{"compound": "LaScAl2O6", "space_group": "R32, rhombohedral", "method": "DFT (PBEsol)", "remark": "without LO-TO splitting", "highest optical phonon frequency at Γ [cm⁻¹]": 761}
{"compound": "3R-CuAlO2", "system": "(0001)-plane biaxial strain: -1.6%", "lab value": "unstrained CuAlO2 (delafossite 3R, R-3m): hole mass 0.9 m_e (single crystal, in the basal plane, 300 K, ARPES)", "method": "r2SCAN meta-GGA", "remark": "doubtful", "reciprocal of the direction-averaged inverse hole effective mass [m0]": 1.959}
{"compound": "Al3Fe", "space_group": "Pm-3m, cubic", "system": "(110)-plane biaxial strain: -1.2%", "method": "rev-vdW-DF2", "remark": "doubtful", "volume [A^3/atom]": 13.3}
{"compound": "GdScO3", "space_group": "Pnma, orthorhombic", "system": "uniaxially strained by +0.8% along [010]", "lab value": "unstrained GdScO3 (Pnma): volume 12.47 Å³/atom (diffraction)", "method": "PET-OMat-S (machine-learned potential)", "volume [A^3/atom]": 12.8}
{"compound": "4H-SiC", "system": "initial structure: P63mc, variant 2", "lab value": "SiC (51-layer polytype, R3m): volume 10.34 Å³/atom (diffraction)", "method": "non-SCC DFTB (tight binding)", "volume [A^3/atom]": 10.5}
{"compound": "GaVC2", "space_group": "P3m1, trigonal", "system": "uniaxially strained by -0.75% along [0001]", "method": "DFT (PBE)", "mean transverse strain ε_trans [%]": 0.172}
{"compound": "BN", "space_group": "Fmm2, orthorhombic", "system": "(010) in-plane biaxial strain of +4.5%, no out-of-plane cell relaxation", "lab value": "unstrained BN (hexagonal, P63/mmc): band gap 5.97 eV (single crystal)", "method": "HSE03", "calculated band gap [eV]": 4.13}
{"compound": "MoSSe", "space_group": "P-3m1, trigonal", "method": "DFT (PBEsol)", "remark": "doubtful: it includes the strain energy of another functional's geometry", "energy relative to the ordered P3m1 structure [meV/atom]": 2.684}
{"compound": "rock-salt ScN", "lab value": "Debye temperature 721 K", "method": "DFT (PBE)", "Voigt-Reuss-Hill Poisson ratio ν_VRH": 0.191, "longitudinal acoustic velocity (polycrystalline average) [km/s]": 9.767, "polycrystalline shear wave velocity [km/s]": 6.035, "Debye temperature from elastic constants [K]": 877.9}
{"compound": "BaMgGe", "space_group": "F-43m", "method": "DFT (PBEsol)", "formation energy from the elements [eV/atom]": -0.36}
{"compound": "orthorhombic ZnSb", "system": "at 8 gigapascals", "lab value": "ZnSb (Pbca): a = 6.218, b = 7.741, c = 8.115 Å (diffraction, on the paper's own axes); ZnSb (Pbca) at ambient pressure: density 6.38 g/cm³", "method": "DFT (PBEsol)", "unit cell dimension a [Å]": 5.912, "cell length b [Å]": 7.449, "unit cell dimension c [Å]": 7.741, "theoretical density [g/cm³]": 7.292, "mean nearest-neighbour distance [Å]": 2.541, "minimum distance from Sb to its nearest neighbors [Å]": 2.541}
{"compound": "LiAu2", "space_group": "P-3m1", "system": "+3.6% biaxial strain in the (0001) plane", "method": "DFT (PBEsol)", "mean density of states in a window of roughly ±0.2 eV centred on EF [states/eV per atom]": 0.253, "average vF [10⁵ m/s]": 11.57, "direction-averaged in-plane stress σip (positive for tension) [GPa]": 7.848}
{"compound": "KBiGe2O6", "space_group": "I-42m", "method": "MACE-MPA-0 (machine-learned potential)", "formation energy from the elements [eV/atom]": -1.56}
{"compound": "W3GeSi5", "space_group": "Fmm2", "system": "at 8 GPa", "method": "r2SCAN meta-GGA", "remark": "doubtful: the average over energy may be far from the value at the Fermi level itself, and can even change the other way", "mean density of states in a window of roughly ±0.2 eV centred on EF [states/eV per atom]": 0.069}
{"compound": "Al2PAs", "space_group": "R3m", "method": "PET-MAD-S 1.6+D3(BJ) (machine-learned potential)", "volume [A^3/atom]": 21.4}
{"compound": "Ni4HgGe", "space_group": "P-6m2", "method": "DFT (PBEsol)", "mean density of states in a window of roughly ±0.2 eV centred on EF [states/eV per atom]": 0.685}
{"compound": "SnSSe", "system": "2D slab", "method": "PET-MAD-S 1.6 (machine-learned potential)", "remark": "without LO-TO splitting", "highest optical phonon frequency at Γ [cm⁻¹]": 344}
{"compound": "Ru4CSi3", "space_group": "R3", "method": "r2SCAN meta-GGA", "formation energy from the elements [eV/atom]": -0.22}
{"compound": "MnPdTe2", "space_group": "P-3m1, trigonal", "system": "uniaxially strained by -0.5% along [0001]", "method": "DFT (PBE)", "magnetic moment [μB/atom]": 0.87}
{"compound": "Cr2OTeI2", "space_group": "Pmm2", "method": "r2SCAN meta-GGA", "remark": "doubtful: it includes the strain energy of another functional's geometry", "formation energy from the elements [eV/atom]": -0.70}
{"compound": "TiFeO3", "space_group": "R3c, rhombohedral", "method": "DFT (PBEsol)", "remark": "doubtful", "mean density of states in a window of roughly ±0.2 eV centred on EF [states/eV per atom]": 0.399, "spin polarization around the Fermi energy [%]": -99.99}
{"compound": "TiMoSe4", "space_group": "P-6m2", "system": "at 6 GPa", "method": "GFN1-xTB (tight binding)", "volume [A^3/atom]": 18.0}
{"compound": "Mg2AuCu3", "space_group": "R-3m, rhombohedral", "system": "(0001)-plane biaxial strain: +1.5%", "method": "SevenNet-l3i5 (machine-learned potential)", "strain energy per atom [meV/atom]": 2.823, "direction-averaged in-plane stress σip (positive for tension) [GPa]": 1.895}
{"compound": "Y3TlZnP4", "space_group": "P-43m", "system": "+1.6% uniaxial strain along [111]", "method": "DFT (PBE)", "unit cell dimension a [Å]": 6.485, "theoretical density [g/cm³]": 4.022, "mean nearest-neighbour distance [Å]": 2.637, "minimum distance from Zn to its nearest neighbors [Å]": 2.494, "longest center-to-vertex distance in the Zn coordination polyhedron [Å]": 2.497, "mean transverse strain ε_trans [%]": -0.670}
{"compound": "zinc-blende TiC", "space_group": "F-43m", "lab value": "TiC (Fm-3m): volume 10.13 Å³/atom (diffraction)", "method": "RPBE", "volume [A^3/atom]": 13.5}
{"compound": "RbIF2", "space_group": "R-3m, rhombohedral", "system": "constrained to the CsIF2 lattice", "method": "PBE+D3(BJ)", "calculated direct band gap [eV]": 2.599}
{"compound": "CoPdNi2", "space_group": "Pmm2, orthorhombic", "system": "(010)-plane biaxial strain: -1.2%", "method": "EAM (force field)", "volume [A^3/atom]": 12.0}
{"compound": "PdAu3", "space_group": "I4/mmm", "system": "-1.5% uniaxial strain along [001]", "method": "PET-OMat-S (machine-learned potential)", "volume [A^3/atom]": 17.2}
{"compound": "TiNbN2", "space_group": "P-6m2", "system": "+2% uniaxial strain along [0001]", "method": "DFT (PBEsol)", "mean transverse strain ε_trans [%]": -0.376}
{"compound": "MoReTe4", "system": "2D slab", "method": "r2SCAN meta-GGA", "work function [eV]": 4.54}
{"compound": "YScAl2N4", "space_group": "Pmm2, orthorhombic", "system": "ordering with Pmm2 symmetry, 46% of pairs unlike", "method": "SevenNet-0 (machine-learned potential)", "volume [A^3/atom]": 11.0}
{"compound": "AuSb2GaTe5", "space_group": "P-3m1", "system": "P-3m1 order with 0% unlike pairs", "method": "DFT-LDA", "remark": "doubtful: it includes the strain energy of another functional's geometry", "energy relative to the ordered P3m1 structure [meV/atom]": 10.69}